cubic thorium monosulfide (Fm-3m, no. 225) / optB88-vdW / V/N: 24 Å³/atom; vs experiment: volume 22.93 Å³/atom (diffraction)
1T-tin disulfide / revPBE (remark: it relaxed far from the starting structure; from a calculation that gave no moduli) / C11: 77.6 GPa / C12: 18.9 GPa / C13: 0.0 GPa / C33: 0.2 GPa / C44: 0.2 GPa / C66: 29.3 GPa; vs experiment: C33 39 GPa (2H (also labelled 1T), trigonal berndtite, single crystal, 295 K, rho*v_L^2 from time-domain Brillouin scattering velocity)
Ca2InNbO6 (P21/c) / HSE06 hybrid DFT (remark: of the electrons alone, at long wavelengths) / refractive index n: 2.03 / refractive index anisotropy (Δn): 0.0210
orthorhombic bismuth zinc oxyborate (Pba2, no. 32) / HSEsol / incompressibility: 107 GPa
TmIn3 (Pm-3m) / vdW-DF2 / length of lattice vector a: 4.795 angstrom; vs experiment: a = 4.561 Å (diffraction)
ZnAs2 (P21/c) / HSE06 hybrid DFT / length of lattice vector a: 9.316 angstrom / unit-cell edge length b: 7.744 angstrom / c: 8.060 angstrom / lattice angle β: 102.50 deg; vs experiment: a = 9.287, b = 7.691, c = 8.01 Å (X-ray diffraction, on the paper's own axes)
rock-salt europium selenide / PBE0 / length of lattice vector a: 6.213 angstrom; vs experiment: a = 6.195 Å
cementite-type Pd3Si, r²SCAN-relaxed geometry / RPA / formation enthalpy: -0.6 eV/atom; vs experiment: formation enthalpy -0.655 eV/atom (298 K)
orthorhombic Cr3B4 (Immm, no. 71) / MACE-MPA-0 (a learned potential that was trained on PBE), at its own relaxed structure and not DFT's / formation enthalpy: -0.5 eV/atom; vs experiment: formation enthalpy -281.2 kJ/mol (orthorhombic, 298 K)
hexagonal YAuGe (P63mc, no. 186) / B3LYP / Debye temperature θ_D: 262 K; vs experiment: Debye temperature 289 K (calorimetric, T^3 term of the low-temperature specific heat)
rhombohedral vanadium(III) chloride (R-3, no. 148) / DFT (PBEsol) / formation enthalpy: -1.3 eV/atom; vs experiment: formation enthalpy -581 kJ/mol (298 K)
Ni3(BO3)2 (Pnnm) / HSE06 hybrid DFT / formation enthalpy: -2.0 eV/atom
2H-aluminum nitride / AM05 / effective isotropic shear modulus μ: 120 GPa / isotropic Young's modulus: 300 GPa / polycrystalline Poisson's ratio ν: 0.251 / C11: 380 GPa / C12: 135 GPa / C13: 107 GPa; vs experiment: shear modulus 137 GPa (ceramic, 298 K, hot-pressed), Young's modulus 308 GPa (hexagonal, ceramic), Poisson's ratio 0.24 (ceramic, substrate material), C11 410 GPa, C12 140 GPa, C13 100 GPa (wurtzite, 300 K)
Ti3GeC2 (P63/mmc) / PBE0 / V/N: 12 Å³/atom
α-lithium orthoborate / PBE+D3 / static relative permittivity: 7; vs experiment: static permittivity 5 (ceramic, approximate value, microwave frequency)
monoclinic lithium zinc phosphate (Cc, no. 9) / HSE06 hybrid DFT / formation enthalpy: -2.3 eV/atom
cubic LaFe4Sb12 (Im-3, no. 204) / rev-vdW-DF2 / sound velocity, longitudinal: 4.61 km/s / transverse sound velocity v_t: 2.71 km/s / Debye temperature θ_D: 315 K; vs experiment: longitudinal speed of sound 4.6 km/s (skutterudite, 298 K, 99% dense), transverse speed of sound 2.71 km/s (skutterudite, 298 K, 99% dense), Debye temperature 315 K (skutterudite, 298 K, from elastic constants, 99% dense)
cubic potassium iodide (Fm-3m, no. 225) / HSE06+D3 / calculated band gap E_g: 5.2 eV; vs experiment: band gap 6.0 eV (rocksalt)
A15 Mo3Ga / r2SCAN0 / length of lattice vector a: 4.904 angstrom; vs experiment: a = 4.938 Å (2 K, diffraction)
hexagonal cesium manganese bromide (P63/mmc, no. 194) / LAK / length of lattice vector a: 7.666 angstrom / c: 6.563 angstrom; vs experiment: a = 7.618, c = 6.519 Å (powder X-ray diffraction)
hexagonal chromium monohydride / r2SCAN+D3 / incompressibility: 95 GPa; vs experiment: bulk modulus 248 GPa (298 K, DAC XRD compression)
Tl2CeP2S7 (P21/c) / r2SCAN+D4 / length of lattice vector a: 9.382 angstrom / unit-cell edge length b: 6.748 angstrom / c: 20.515 angstrom / lattice angle β: 108.47 deg
trigonal Zn3In2S6 (P3m1, no. 156) / PBE+D3 / V/N: 21 Å³/atom; vs experiment: volume 22.29 Å³/atom (diffraction)
monoclinic indium(III) bromide (C2/m, no. 12) / LAK / V/N: 33 Å³/atom; vs experiment: volume 30.33 Å³/atom (diffraction)
cubic Ni2VGa (Fm-3m, no. 225) / revTPSS / formation enthalpy: -0.3 eV/atom
Cs3Sb2Br9 (P-3m1) / revPBE+D3 / V/N: 38 Å³/atom; vs experiment: volume 37.80 Å³/atom (diffraction)
cubic thallium manganese chloride / r2SCAN+U+rVV10 / C33: 74.3 GPa / C44: 18.0 GPa / C66: 18.0 GPa
CaWO4 (I41/a) / PBE+U / sound velocity, longitudinal: 4.41 km/s / transverse sound velocity v_t: 2.32 km/s / Debye temperature θ_D: 322 K; vs experiment: longitudinal speed of sound 4.697 km/s (tetragonal, 293 K, Hill average of measured adiabatic single-crystal elastic constants), transverse speed of sound 2.472 km/s (tetragonal, 293 K, Hill average of measured adiabatic single-crystal elastic constants), Debye temperature 246.5 K (from elastic constants extrapolated to 0 K, counting 2 ions (Ca, WO4) per formula unit)
1T-titanium diselenide (P-3m1, no. 164) / OFR2, Reuss's bound, as under hydrostatic pressure / incompressibility: 25 GPa
orthorhombic YNiSi3 (Cmmm, no. 65) / revTPSS / length of lattice vector a: 3.902 angstrom / unit-cell edge length b: 20.888 angstrom / c: 3.913 angstrom; vs experiment: a = 3.93, b = 21.021, c = 3.96 Å (single crystal, single-crystal X-ray diffraction, on the paper's own axes)
tetragonal CeC2 (I4/mmm) / MS2 / V/N: 15 Å³/atom; vs experiment: volume 16.21 Å³/atom (diffraction)
orthorhombic YNiC2 (Amm2, no. 38) / B3LYP / formation enthalpy: -0.4 eV/atom